Calculations on monoclinic SiO₂ (silica) [P2₁/c, monoclinic] with DD-r2SCANH yield a calculated band-gap energy of 10.48 eV. Experiment gives SiO2 (amorphous) a band gap of 8.9 eV (approximate).
With HSE, we obtain for tetragonal CoNb₂ [I4/mcm, tetragonal] (ε_biax = +1.5% in the (110) plane) a calculated band-gap energy of 0.00 eV.
With DD-PBE0, we obtain for monoclinic MgRb₂Se₄Th [P2/m, monoclinic] a calculated band-gap energy of 3.14 eV.
Calculations on CdIn2GeAs4 [I-42m] with HSE yield a calculated band-gap energy of 0.43 eV.
With HSE, we obtain for ilmenite-type magnesium metagermanate [R3̄, rhombohedral] a calculated band-gap energy of 6.01 eV. In the lab, MgGeO3 (Pbca) shows an optical gap of 5.68 eV (polycrystal, 295 K, diffuse reflectance).
Calculations on cubic Cs₃FO₄S [P4̄3m, cubic] with HSE yield a calculated band-gap energy of 6.12 eV.
With HSE, we obtain for K2CaZnF6 [Fm-3m] a calculated band-gap energy of 7.70 eV.
With mTASK, we obtain for monoclinic AlLaSe₂ [P2₁/m, monoclinic] a calculated band-gap energy of 1.63 eV.
Calculations on tetragonal ordered LaW₂Si₀.₅Ge₁.₅C [I4mm, tetragonal] with mBEEF yield a calculated band-gap energy of 0.00 eV.
Calculations on tetragonal Ag₂BeGeS₄ [I4̄, tetragonal] with HSE yield a calculated band-gap energy of 2.66 eV.
Calculations on trigonal Li₂NiO₂ [P3̄m1, trigonal] with SCAN yield a calculated band-gap energy of 2.97 eV.
Calculations on monoclinic Ag₂La₂O₅ [C2/m, monoclinic] with MS0 yield a calculated band-gap energy of 0.00 eV.
Calculations on ZrSe2 [R-3m] (+1.5% biaxial strain in the (0001) plane, other dimensions held) with SCAN yield a calculated band-gap energy of 0.82 eV. In experiments on unstrained ZrSe2 (1T, P-3m1), the band gap is 1.1 eV.
With optB86b-vdW, we obtain for trigonal PtSe₈Zr₃ [P3̄m1, trigonal] (pressurized to 6 GPa) a calculated band-gap energy of 0.00 eV.
Calculations on orthorhombic ordered Cd₀.₇₅Hg₀.₂₅S [Cmmm, orthorhombic] (in the Mg₃HgS₄ lattice) with HSE yield a calculated band-gap energy of 0.45 eV.
Calculations on 4H-zinc sulfide [P6₃mc, hexagonal] (pressurized to 7.5 GPa) with HSE12s yield a calculated band-gap energy of 4.00 eV. As measured, ZnS (4H, P63mc) at ambient pressure has a band gap of 3.85 eV.
Calculations on trigonal BaGe₂ScZn₂ [P3̄m1, trigonal] with GGA-PBEsol yield a calculated band-gap energy of 0.00 eV.
Calculations on tetragonal CsLiO₂Zn [I4̄m2, tetragonal] with GGA-PBEsol yield a calculated band-gap energy of 2.56 eV.
With HSE, we obtain for orthorhombic ordered Ga₀.₂Al₀.₈P₀.₂As₀.₈ [Imm2, orthorhombic] a calculated band-gap energy of 2.11 eV.
Calculations on BaPt2Au3 [Cmmm] with GGA-PBEsol yield a calculated band-gap energy of 0.00 eV.
Calculations on orthorhombic RbTe [Pbam, orthorhombic] (in the CsTe lattice) with r²SCAN yield a calculated band-gap energy of 1.09 eV.
Calculations on rhombohedral Fe₂IKO₆ [R3, rhombohedral] with HSE yield a calculated band-gap energy of 3.68 eV.
With r²SCAN, we obtain for MnP-type nickel monosilicide (ε = -3% along [001], all other strain components zero) a calculated band-gap energy of 0.00 eV. As measured, unstrained NiSi (Pnma) has a band gap of 0 eV (metallic, no gap).
With HSE, we obtain for PTaO4 [Amm2] a calculated band-gap energy of 2.75 eV.